Simulation summary

When Co3W (P63/mmc) is measured, the volume is 11.69 Å³/atom (diffraction). Calculations on Co₃W (space group Pm-3n) with HSE06 yield a volume per atom of 12 Å3/atom.
With PET-MAD-S 1.6 (machine-learned potential), we obtain for AgAl₅Ti₄ (space group P4/mmm) (uniaxial strain ∥ [001]: +0.8%) a volume per atom of 16 Å3/atom.
Calculations on BaBi2 (space group C2/m) with r²SCAN+SOC yield a volume per atom of 41 Å3/atom.
With SCAN+rVV10, we obtain for TlCrO2Cl2 (space group Pmm2) (spins ferromagnetic) a volume per atom of 18 Å3/atom.
With MACE-MPA-0 (machine-learned potential), we obtain for YMn2Co2 (space group I4/mmm) (remark: not the ground state) a volume per atom of 16 Å3/atom.
With r²SCAN, we obtain for Tm2PdPtBi2 (space group P-4m2) a volume per atom of 25 Å3/atom.
Calculations on MoPt₃Se₅Te₃ (space group P3m1) with rev-vdW-DF2 yield a volume per atom of 22 Å3/atom.
With PBEsol, we obtain for NbV2Si6 (space group C222) a volume per atom of 13 Å3/atom.
Calculations on Cu₂In₂MgS₅ (space group P1) with PET-OMAD-S (machine-learned potential) yield a volume per atom of 21 Å3/atom.
Calculations on AgCu₂Pt (space group P2/c) (under biaxial strain of +1% in the (001) plane) with PBEsol yield a volume per atom of 14 Å3/atom.
With MACE-MPA-0 (machine-learned potential), we obtain for La2Mo4O15 (space group P21/c) (-0.5% biaxial strain in the (001) plane) a volume per atom of 15 Å3/atom.
When unstrained Co3V (P6/mmm) is measured, the volume is 11.21 Å³/atom (diffraction). Calculations on Co₃V (space group Pm-3m) (under biaxial strain of +2.4% in the (001) plane) with PET-OMat-S (machine-learned potential) yield a volume per atom of 11 Å3/atom.